| formula | space group | system | method | remark | atomic volume [Å³/atom] | experimental value |
|---|---|---|---|---|---|---|
| BaSrTi₂O₆ | Pmm2 | 1/1 SL | DFT (r2SCAN) | - | 12.5 | - |
| Co4ZrTiSi4 | P4/mmm | 1 + 1 superlattice | DFT (PBEsol) | - | 12.8 | - |
| CoPdMnNi | R3m | 1/1 SL | hybrid DFT (HSE06) | doubtful: it relaxed to a cell whose proportions differ from the given one's by over 8% | 13.9 | - |
| rutile NbO₂ | - | - | MACE-MPA-0 (machine-learned potential) | - | 12.2 | NbO2 (I41/a): volume 11.59 Å³/atom (diffraction) |
| Gd₂VAsO₈ | Pmma | 2/2 SL | PET-OMat-S (machine-learned potential) | - | 14.1 | - |
| cubic BaNbO₃ | - | - | optB88-vdW | - | 14.0 | volume 13.18 Å³/atom (diffraction) |
| Sr₂BiBr | R3̄m | - | DFT (PBEsol) | - | 36.3 | - |
| MgZn3Hg2S2Se4 | Cm | - | DFT (PBEsol) | - | 23.9 | - |
| AgCu | R3̄m | - | EAM (force field) | - | 14.9 | - |
| La₂FeIrPd₂Sb₄ | P2₁/m | 2/2 SL | DFT (PBEsol) | - | 21.2 | - |
| Zr₃Ta₃Al₂ | R32 | - | DFT (PBEsol) | - | 18.7 | - |
| V₂CoNiSi₂ | P3̄m1 | 2/2 SL | PET-OMat-S (machine-learned potential) | - | 12.0 | - |